First-principles data

## Mn3CoSi4 (R3, rhombohedral)
r2SCAN meta-GGA results
density: 6.07 g/cm³
energy above competing phases: 47 meV/atom
cohesive energy: 4.46 eV/atom
states at Fermi level: 0.37 per eV per atom

## FeB-type lanthanum monosilicide, (010) face
r2SCAN meta-GGA results
surface energy: 0.86 J/m2

## Bi3InSn2Se8 (C2/m, monoclinic)
r²SCAN+rVV10 results
volume: 28.3 Å³/atom

## Y2OBr2 (R-3m, rhombohedral)
vdW-DF3-opt2 results
volume: 21.9 Å³/atom

## hcp Hf (P63/mmc), (0001) surface, slab: large
the study of adsorption in BEEF-vdW (on RPBE's structures) results
spread of the adsorption energy of H over BEEF-vdW's ensemble: 0.07 eV
spread of the adsorption energy of OH over BEEF-vdW's ensemble: 0.25 eV
spread of the adsorption energy of H less that of OH over BEEF-vdW's ensemble: 0.22 eV

## Ta3GaC2 (P63/mmc, hexagonal), (0001) face
r2SCAN meta-GGA results
surface energy: 2.56 J/m2

## ScIn2 (Cmmm, orthorhombic)
r2SCAN meta-GGA results
bulk modulus: 68 GPa

## MgZnNiTi3O9 (P3, trigonal)
r²SCAN+U results
remark: the magnetic order is undecided
magnetic moment: 0.00 μB/atom

## Hg2CdSe3 (Imm2, orthorhombic)
r2SCAN meta-GGA results
volume: 29.3 Å³/atom

## CsAuGeSe3 (C2/m)
r²SCAN+rVV10 results
density: 5.57 g/cm³
energy above competing phases: -7 meV/atom
cohesive energy: 3.43 eV/atom

## CaInCrS4 (Imma, orthorhombic)
r2SCAN meta-GGA results
bulk modulus: 69 GPa

## AgHg2AlTe4 (I-42m, tetragonal), (110) face, against: water
band alignment (HSE06, as a correction to r²SCAN+rVV10) results
margin for making hydrogen at pH 7 by HSE06: -0.51 eV
margin for making oxygen at pH 7 by HSE06: 0.25 eV
limiting margin for splitting neutral water by HSE06: -0.51 eV

## baddeleyite-type tantalum oxide nitride, neutral tantalum vacancy
r2SCAN meta-GGA results
change of the net moment by a vacancy: 1 μB

## MgAl2GeN4 (I-42m, tetragonal), (110) face
r2SCAN meta-GGA results
remark: from the mean of two faces 0.8 eV apart
semilocal electron affinity: 2.17 eV
semilocal ionisation energy: 6.15 eV

## HfCu4Al8 (I4/mmm, tetragonal), (100) face
r2SCAN meta-GGA results
adsorption energy of whole N2 in r2SCAN: -0.56 eV

## Ti2WGa (P4/mmm, tetragonal)
r2SCAN meta-GGA results
shear modulus: 78 GPa
Young's modulus: 200 GPa

## Tb2Ir2Si (C2/c, monoclinic), (101) face
r2SCAN meta-GGA results
surface energy: 1.42 J/m2

## ThBi2 (P4/nmm)
r²SCAN+rVV10 results
volume: 31.7 Å³/atom
measured: volume 31.27 Å³/atom (diffraction)

## magnesium metaniobate (Pbcn, orthorhombic), (010) face
band alignment (HSE06, as a correction to r²SCAN+rVV10) results
remark: about 0.7 eV more on a face of like energy
margin for making hydrogen at pH 7 by HSE06: 0.68 eV
limiting margin for splitting neutral water by HSE06 at the most stable face: 0.68 eV

## Sr16Ge15MoO48 (Fm-3m, cubic)
r²SCANh results
calculated band gap: 0.31 eV

## minium (trilead tetraoxide)
r2SCAN meta-GGA results
calculated band gap: 1.52 eV
measured: band gap 2.25 eV (red lead)

## Ta2Mo3 (I4/mmm), (110) surface
r2SCAN meta-GGA results
adsorption energy of whole H2O in r2SCAN: -0.68 eV

## VIr2 (P4/mmm)
r2SCAN meta-GGA results
largest atomic moment: 0.57 μB
magnetisation: 0.00 T
size of the spin polarisation at Fermi level: 0.00 %
lead of parallel spins over the best other order: -5 meV per magnetic atom

## InAsSe (C2/m, monoclinic)
HSE06 hybrid DFT results
calculated least direct gap: 0.80 eV

## Ir5Pt (P4/mmm, tetragonal)
r2SCAN meta-GGA results
magnetic moment: 0.00 μB/atom

## Y4In2O (I4/mmm, tetragonal)
r²SCAN+rVV10 results
density: 5.72 g/cm³
energy above competing phases: 46 meV/atom
cohesive energy: 4.96 eV/atom
states at Fermi level: 0.18 per eV per atom

## pyrochlore yttrium ruthenate
r²SCAN+U results
shear modulus: 101 GPa
Young's modulus: 260 GPa

## A15 Nb3Os, (211) face
GGA-PBEsol results
work function: 4.05 eV

## Sr5Ti5O13 (P4/m)
r2SCAN meta-GGA results
remark: the magnetic order is undecided
largest atomic moment: 0.41 μB
magnetisation: 0.16 T
size of the spin polarisation at Fermi level: 89 %
lead of parallel spins over the best other order: 2 meV per magnetic atom

## CuBe2GaTe4 (I-42m, tetragonal), (110) face
r2SCAN meta-GGA results
surface energy: 0.39 J/m2

## RbInO2 (R-3m)
HSE06 hybrid DFT results
calculated band gap: 3.71 eV

## LaMg3 (Fm-3m, cubic)
r2SCAN meta-GGA results
mean energy of a set of vacancies: 0.81 eV